Computed values

| compound | space group | theory | V/N [Å3/atom] | measured |
|---|---|---|---|---|
| Ni20B6Sn3 | Fm-3m | PET-OMat-S (machine-learned potential) | 10 | volume = 10.26 Å³/atom (diffraction) |